First-principles data

1. cubic nickel cobalt selenide (NiCo₂Se₄) [Fd-3m]: RPBE electronic DOS in a window of about ±0.4 eV centered on the Fermi energy 0.500 states/eV per atom
2. orthorhombic ordered Sn₀.₂₅Si₀.₇₅O₂ [Cmmm], uniaxial strain ∥ [100]: -1.2%: PBEsol volume 9 Å³/atom
3. monoclinic ordered InP₀.₇₅As₀.₂₅ [Pm]: PBEsol volume 26 Å³/atom
4. orthorhombic cobalt nickel silicide (Co₃Ni₂Si₁₀) [Immm], -1% biaxial strain parallel to (100): PBE volume 13 Å³/atom
5. trigonal GeGaSb₃Te₇ [P3m1]: rev-vdW-DF2 theoretical density 6.376 g/cm³, mean distance to the closest neighbouring atom 2.974 angstrom, a 4.246 angstrom, unit cell dimension c 23.37 angstrom, average distance from the Ga site to its 6 nearest neighbors 2.933 angstrom
6. monoclinic yttrium lutetium tantalum oxide (YLuTa₂O₈) [C2]: r2SCAN hole eff. mass (directional harmonic avg.) 1.847 m_e
7. monoclinic rubidium thallium manganese oxide (RbTl₇Mn₂O₆) [C2/m]: PBE+U ΔH_f -1.0 eV/atom
8. monoclinic ordered Ga₀.₅In₀.₅As₀.₂₅Sb₀.₇₅ [Pm], -1% biaxial strain parallel to (100): PBEsol strain energy 2.345 meV atom⁻¹, mean in-plane stress (negative in compression) -1.062 GPa
9. L12 Ni3Fe [Pm-3m]: PBEsol electronic DOS in a window of about ±0.2 eV centered on the Fermi energy 0.748 states/eV per atom, spin polarization ratio near the Fermi energy -59.90 %, largest local spin magnetic moment μ_spin 2.832 μB, energy relative to the P2/m phase -49.36 meV atom⁻¹; vs observed: ordered moment = 3.1 μB (single crystal, for Fe, 300 K, atomically ordered, neutron scattering)
10. corundum-type Mg4Ta2O9 [P-3c1], +1.2% biaxial strain in the (11-20) plane: r2SCAN strain energy 2.679 meV atom⁻¹, mean in-plane stress (negative in compression) 3.584 GPa
11. monoclinic Si₂GeO₆ [C2], +0.8% biaxial strain parallel to (001): r2SCAN a 8.719 angstrom, unit-cell parameter b 4.942 angstrom, unit cell dimension c 5.480 angstrom, theoretical density 3.162 g/cm³, mean distance to the closest neighbouring atom 1.631 angstrom, d_min(Ge–first shell) 1.736 angstrom
12. rock-salt HfC, uniaxial strain ∥ [001]: +2%: TPSS volume 13 Å³/atom
13. PbSnSeTe [P4/mmm], -1% uniaxial strain along [110]: PET-MAD-S 1.6 (machine-learned potential) strain energy 1.123 meV atom⁻¹, uniaxial stress (+ tensile, − compressive) -1.144 GPa
14. Cu2InGaO4 [P-6m2]: BLYP+D3(BJ) (remark: doubtful) hole eff. mass (directional harmonic avg.) 3.606 m_e
15. tetragonal Ag₂CuAl intermetallic [I-4m2]: PET-MAD-S 1.6 (machine-learned potential) ΔH_f 0.0 eV/atom
16. MgZnO2 [Cm], +3% uniaxial strain along [010]: rigid-ion Morse (force field) volume 12 Å³/atom
17. monoclinic LiVP₃O₁₀H [C2]: revPBE net magnetization 0.1 μ_B/atom
18. orthorhombic Sn₂CTe₆ [C222], at a pressure of 2 GPa: PET-OMat-S (machine-learned potential) volume 41 Å³/atom
19. ZrMoS4 [Cm], on the lattice of TiMoS4: optB88-vdW electronic DOS in a window of about ±0.2 eV centered on the Fermi energy 0.544 states/eV per atom
20. Cd5Se2Te3 [R3m]: r2SCAN ΔH_f -0.6 eV/atom
21. hexagonal silver barium nitride (AgBa₃N) [P6₃/mmc]: PET-OMat-S (machine-learned potential) (remark: without LO-TO splitting) ω_max(Γ) 409 cm-1
22. monoclinic ordered NbW₀.₅Mo₀.₅S₄ [Cm], -2.4% biaxial strain parallel to (100): PBE+D3(BJ) (remark: doubtful) electronic DOS in a window of about ±0.4 eV centered on the Fermi energy 0.440 states/eV per atom
23. zinc-blende InN, uniaxial strain ∥ [111]: -1%: PET-OMat-S (machine-learned potential) (remark: without LO-TO splitting) ω_max(Γ) 439 cm-1; vs observed: InN (F-43m): highest zone-centre phonon = 457 cm⁻¹ (film, Raman scattering)
24. C14 Laves phase TiFe2 [P63/mmc], +2% biaxial strain in the (11-20) plane, other dimensions held: PBEsol electronic DOS in a window of about ±0.4 eV centered on the Fermi energy 1.232 states/eV per atom, spin polarization ratio near the Fermi energy -8.71 %, largest local spin magnetic moment μ_spin 1.398 μB, mean in-plane stress (negative in compression) 5.525 GPa; vs observed: TiFe2 (P63/mmc): ordered moment = 1.4 μB (for Fe, the largest, on the 6h site, at 4 K)